LAK predicts that Zr<sub>2</sub>NbO<sub>6</sub> (#139) (+1.2% isotropic strain within the (110) plane) has a density of states within about 0.2 eV of the Fermi level of 0.547 states/eV per atom. MACE-MPA-0 (machine-learned potential) predicts that kappa-AlCo3C (Pm-3m) has a longitudinal speed of sound in a polycrystal of 7.089 km/s, a transverse speed of sound in a polycrystal of 3.785 km/s and an elastic Debye temperature of 578.8 K. non-SCC DFTB (tight binding) gives orthorhombic tridymite (SiO<sub>2</sub>) (#20) (+4.5% uniaxial deformation along [010]) a volume of 14.2 Å³ per atom. Measurements on unstrained SiO2 (C2221) find a volume of 15.08 Å³/atom (diffraction). GGA-PBEsol predicts that Sn<sub>2</sub>CdZn<sub>3</sub>O<sub>8</sub> (#6) has an electron effective mass of 0.16 electron masses. PBE+D3(BJ) predicts that SnHgSe2 (Cm) has a volume of 26.3 Å³ per atom. LAK gives Ni<sub>3</sub>Pt<sub>2</sub>Co<sub>3</sub> (#6) a magnetic moment of 1.07 μB per atom. SevenNet-0 (machine-learned potential) gives B3 MgSe (in the unit cell of AgSe) a longitudinal speed of sound in a polycrystal of 4.806 km/s, a transverse speed of sound in a polycrystal of 2.418 km/s and an elastic Debye temperature of 270.0 K. GGA-PBE gives rutile TaO<sub>2</sub> a density of states within about 0.2 eV of the Fermi level of 0.411 states/eV per atom. GGA-PBEsol predicts that D019 AlTi<sub>3</sub> (-0.75% isotropic strain within the (0001) plane) (remark: without LO-TO splitting) has a highest zone-center phonon of 331 cm⁻¹. GGA-PBEsol gives ZnMgSSe (#156) (+2.4% isotropic strain within the (0001) plane) a strain normal to the (0001) plane of -2.048 %. GGA-PBE predicts that PbRu3O8 (Cmmm) (-1.5% biaxial strain in the (001) plane) has a density of states within about 0.4 eV of the Fermi level of 0.596 states/eV per atom, an energy relative to the unstrained cell of 4.387 meV/atom and a mean in-plane stress, positive in tension of -3.946 GPa. AM05 gives MnFe3 (P-6m2) a density of states within about 0.2 eV of the Fermi level of 1.202 states/eV per atom and a mean Fermi velocity of 3.197 10⁵ m/s. GGA-PBEsol gives ZnMg<sub>2</sub>O<sub>3</sub> (#47) (external pressure of 6 GPa) a longest distance from O to its first shell of neighbours of 2.112 Å and a change in volume of -3.250 %. optB88-vdW predicts that ZrMgO<sub>3</sub> (#99) has an electron effective mass of 0.44 electron masses. GGA-PBEsol gives Hf<sub>3</sub>N<sub>4</sub> (#220) a shear modulus (Hill average) of 24.62 GPa, a Young's modulus (Hill average) of 69.71 GPa, an elastic constant C11 of 150.1 GPa, an elastic constant C12 of 132.3 GPa and an elastic constant C44 of 47.16 GPa. HSE06@PBE predicts that a 2D form of Ga4TeSeS2 has a calculated smallest direct gap of 2.244 eV. GGA-PBEsol predicts that AlSc<sub>2</sub>YN<sub>4</sub> (#25) has a volume of 11.4 Å³ per atom. GGA-PBEsol predicts that Si<sub>3</sub>Ge<sub>5</sub> (#215) has a lattice constant a of 5.587 Å, a density of 4.260 g/cm³ and a mean distance to the nearest neighbour of 2.415 Å. PBE0@PBE predicts that HgBa<sub>2</sub>B<sub>2</sub>O<sub>6</sub> (#166) (external pressure of 5 GPa) has a calculated band gap of 4.13 eV. GGA-PBE gives a 2D slab of GeSb<sub>2</sub>Se<sub>4</sub> (remark: doubtful) a work function of 4.84 eV. r²SCAN gives PdCo<sub>2</sub> (#139) a density of states within about 0.2 eV of the Fermi level of 0.830 states/eV per atom, a mean Fermi velocity of 3.943 10⁵ m/s, a spin polarisation near the Fermi level of -67.62 % and a largest spin moment on one atom of 1.988 μB. GGA-PBE gives PbSnCa<sub>6</sub>O<sub>2</sub> (#225) a shear modulus (Hill average) of 44.20 GPa, a Young's modulus (Hill average) of 103.9 GPa, an elastic constant C11 of 102.8 GPa, an elastic constant C12 of 28.55 GPa, an elastic constant C44 of 49.67 GPa and a Poisson's ratio (Hill average) of 0.175. GGA-PBE gives Sn<sub>4</sub>S<sub>7</sub>Se (#6) (remark: doubtful: it includes the strain energy of another functional's geometry) a formation energy of -0.27 eV per atom. GGA-PBEsol gives VLaBa<sub>2</sub>O<sub>6</sub> (#87) a formation energy of -2.93 eV per atom.